BGaP$_{2}$ in P$\bar{4}$m2, No. 115
functional: DFT (PBEsol)
energy of formation: -0.20 eV/atom

PbSb2O6 in P-31m, -1% biaxial strain in the (0001) plane
functional: PET-MAD-S 1.6 (machine-learned potential)
volume: 14.7 Å³/atom
measured: unstrained PbSb2O6 (P-31m): volume = 14.49 Å³/atom (diffraction)

aluminum antimonide (AlSb)
functional: DFT (PBEsol)
bulk modulus: 54 GPa
measured: bulk modulus = 58.2 GPa

CuBaAs in P$\bar{6}$m2, No. 187
functional: DFT (PBEsol)
remark: without LO-TO splitting
top optical phonon: 192 cm-1

Nb$_{3}$In in Fm$\bar{3}$m, No. 225
functional: DFT (PBEsol)
volume: 18.2 Å³/atom
measured: Nb3In (Pm-3n): volume = 18.64 Å³/atom (diffraction)

rock-salt calcium telluride, -3% biaxial strain in the (111) plane
functional: DFT (PBEsol)
shear modulus (Hill average): 27.54 GPa
Young's modulus (Hill average): 69.06 GPa
energy relative to the unstrained cell: 12.95 meV/atom
mean in-plane stress, positive in tension: -2.281 GPa
Poisson's ratio (Hill average): 0.254

Zr$_{2}$Ga in I4/mcm, No. 140
functional: DFT (LDA)
volume: 19.2 Å³/atom
measured: volume = 20.39 Å³/atom (diffraction)

rock-salt scandium nitride in Fm$\bar{3}$m, No. 225, at 3 GPa
functional: DFT (PBEsol)
remark: without LO-TO splitting
top optical phonon: 318 cm-1
measured: ScN (Fm-3m): highest zone-centre phonon = 340.7 cm⁻¹ (film, spectroscopic ellipsometry)

ordered Ta$_{0.5}$Nb$_{0.5}$C in P$\bar{3}$m1, No. 164
functional: DFT (LDA)
lowest optical phonon at the zone centre (negative if imaginary): 79.76 cm⁻¹

NbV in Pm$\bar{3}$m, No. 221
functional: DFT (PBEsol)
volume: 15.3 Å³/atom

cubic cesium silver bismuth bromide, at 6 GPa
functional: DFT (PBEsol)
volume: 30.2 Å³/atom

InAuAgSb in P3m1, No. 156
functional: DFT (r2SCAN)
energy of formation: -0.10 eV/atom

ordered Si$_{0.5}$Ge$_{0.25}$Sn$_{0.25}$ in P$\bar{4}$m2, No. 115, -1% biaxial strain in the (001) plane
functional: DFT (PBEsol)
elastic Debye temperature: 374.4 K

antifluorite potassium telluride, +2% uniaxial strain along [001], other dimensions held
functional: DFT (PBEsol)
calculated smallest direct gap: 2.195 eV

ZrW3Al2C2 in P3m1
functional: DFT (PBEsol)
remark: without LO-TO splitting
top optical phonon: 679 cm-1

γ-vanadium dihydride in Fm$\bar{3}$m, No. 225
functional: DFT (PBEsol)
phonon-limited resistivity at 300 K: 12.1 μΩ cm

BN in F-43m, -1.5% uniaxial strain along [110]
functional: DFT (PBEsol)
volume: 5.8 Å³/atom
measured: unstrained BN (F-43m): volume = 5.91 Å³/atom (diffraction)

2H-gallium phosphide
functional: DFT (PBE)
mean electron mass: 0.18 m_e
measured: GaP (F-43m): electron mass = 0.25 m_e (n-type, cyclotron mass, B along [100], pulsed-field cyclotron resonance)

Sc$_{3}$TiRu$_{4}$ in Im$\bar{3}$m, No. 229
functional: DFT (PBE)
remark: doubtful: it includes the strain energy of another functional's geometry
energy of mixing from ScRu and TiRu in the Pm-3m structure: 7.439 meV/atom

TiMoSi in I4$_{1}$md, No. 109
functional: DFT (r2SCAN)
energy of formation: 0.18 eV/atom

gold (Au), at 3 GPa
functional: DFT (PBEsol)
lattice constant a: 4.058 Å
density: 19.58 g/cm³
mean distance to the nearest neighbour: 2.869 Å
shortest distance from Au to its first shell of neighbours: 2.869 Å
longest distance from Au to its first shell of neighbours: 2.869 Å
change in volume: -1.597 %
measured: Au (ccp, Fm-3m) at ambient pressure: density = 19.32 g/cm³ (293 K); Au (fcc, Fm-3m) at ambient pressure: a = 4.08 Å

Rb in Im-3m, at 2 GPa
functional: AM05
calculated band gap: 0.00 eV
measured: Rb (Im-3m) at ambient pressure: band gap = 0 eV (a metal, no gap)

AgCuTi in P3m1
functional: DFT (r2SCAN)
bulk modulus: 116 GPa

CoCuAl3 in P3m1
functional: DFT (PBEsol)
remark: without LO-TO splitting
top optical phonon: 387 cm-1

Zr2TiB6 in R-3m
functional: DFT (PBEsol)
bulk modulus: 253 GPa

CoTi$_{2}$ in Fm$\bar{3}$m, No. 225
functional: DFT (PBEsol)
remark: doubtful
mean Fermi velocity: 2.817 10⁵ m/s

Mg3PbS4 in Pm-3m
functional: MACE-MPA-0 (machine-learned potential)
bulk modulus: 58 GPa

cristobalite-type boron phosphate in I$\bar{4}$, No. 82, +3% biaxial strain in the (100) plane
functional: DFT (PBEsol)
lowest optical phonon at the zone centre (negative if imaginary): 198.8 cm⁻¹
mean lattice thermal conductivity at 300 K: 38.75 W/(m K)
lattice thermal conductivity across the c axis at 300 K: 39.61 W/(m K)
lattice thermal conductivity along the c axis at 300 K: 37.04 W/(m K)
mean lattice thermal conductivity at 300 K with a single isotope of each element: 38.91 W/(m K)

NiAs-type VP in P63/mmc
functional: DFT (r2SCAN)
volume: 13.3 Å³/atom
measured: volume = 13.62 Å³/atom (diffraction)

ringwoodite (magnesium orthosilicate), at 5 GPa
functional: revTPSS
remark: doubtful
hole mass (harmonic mean over directions): 3.031 m_e

ZrPtGe in F$\bar{4}$3m, No. 216, at 3 GPa
functional: PET-OMAD-S (machine-learned potential)
mean lattice thermal conductivity at 300 K: 15.33 W/(m K)
mean lattice thermal conductivity at 300 K with a single isotope of each element: 15.92 W/(m K)

CaCd$_{2}$Sb$_{2}$ in P$\bar{3}$m1, No. 164
functional: PBE0@PBE
remark: doubtful: the step to a band edge, which was taken from another method's bands, may not hold here
calculated smallest direct gap: 1.200 eV